DFT results

Crystal  Symmetry  Case  Theory  Remark  Volume [Å³ per atom]  measured
BeCs2Si  Cmcm  -  GGA-PBEsol  -  33.5  -
In6N5As  P31m  -  GFN1-xTB (tight binding)  -  18.4  -
RhIrMnV  Pmmm  -  PET-OMat-S (machine-learned potential)  -  13.4  -
ZnHg2Sb2  P3m1  ε_biax = -1% in the (0001) plane  TM  -  24.7  -
VCo6Ge  P4/mmm  -0.5% biaxial strain in the (001) plane  GGA-PBEsol  -  10.7  -
Ti7FeN2  Fm-3m  -  HSE  not the ground state; doubtful  13.9  -
In2Ca6O  Fm-3m  ε_biax = +2% in the (110) plane  r²SCAN+D3(BJ)-ATM  -  27.7  -
WAg2Br6  R-3  ε_biax = -0.75% in the (0001) plane  r²SCAN+rVV10  -  26.4  -
SnBi2CaO6  R3  -  r²SCAN  -  14.8  -
Nb2Ag2SeS5  Cm  -  r²SCAN  -  19.0  -
MnNi3Y2Ge4  P-4m2  -  MACE-MPA-0 (machine-learned potential)  -  16.6  -
La2S2Te  R3m  -  rev-vdW-DF2  -  31.5  -
SnScN  P-6m2  P = 10 GPa  PET-OMat-S (machine-learned potential)  -  16.1  -
CTe2  Pbcn  ε_biax = +2.4% in the (001) plane  rVV10  -  34.6  -
Fe3Mn  P2/m  -  GGA-PBEsol  -  10.7  -
C6H6AlIO2  P-1  -  HSE06+D3  -  12.4  -
GaNb3N  Cmcm  ε_biax = +1.6% in the (001) plane  MACE-MPA-0 (machine-learned potential)  -  14.7  -
Ni6TiSi  P4/mmm  -  GGA-PBEsol  -  10.8  -
PbCa2Cl6  P-31m  P-31m-ordered, unlike-pair fraction 33%  HSE06+D3  -  29.8  -
CuPd  R-3m  P = 3 GPa  PET-OMat-S (machine-learned potential)  -  13.5  CuPd (Pm-3m) at ambient pressure: volume = 13.34 Å³/atom (diffraction)
1T'-TaTe2  C2/m  ε_biax = -3% in the (100) plane  r²SCAN+D3(BJ)  -  25.7  unstrained TaTe2 (C2/m): volume = 26.32 Å³/atom (diffraction)
IrNbPb2O6  P4/mmm  P4/mmm-ordered, unlike-pair fraction 67%  r²SCAN  -  13.0  -
ordered Ga0.2Al0.8P  I-4m2  -  GFN1-xTB (tight binding)  -  21.6  -
C14H8Hg2I4S6  P-1  ε_biax = +1.5% in the (001) plane  PET-OMat-S+D3(BJ) (machine-learned potential)  -  18.0  unstrained C14H8Hg2I4S6 (P-1): volume = 17.91 Å³/atom (100 K, diffraction)